Computed values

ilmenite-type TiCdO$_{3}$, at 6 GPa by HSEsol → theoretical smallest direct gap 4.752 eV; vs observed: TiCdO3 (R-3): band gap = 4.0 eV (film, 151.04 nm, UV-Vis transmission)
orthorhombic Cd$_{2}$Mg$_{2}$RbKCs$_{2}$Sb$_{4}$ (Fmm2), uniaxially strained by +2.4% along [100], zero transverse strain by LDA (remark: doubtful: the gap is so narrow that the bands may be crossed or inverted) → theoretical smallest direct gap 0.169 eV
monoclinic CuAuK$_{4}$AsP (Cm), at 2 GPa by HSE12 → theoretical smallest direct gap 2.036 eV
orthorhombic Sr$_{2}$Ba$_{2}$Se$_{3}$Te (Pmmm) by HSE06 → theoretical smallest direct gap 2.621 eV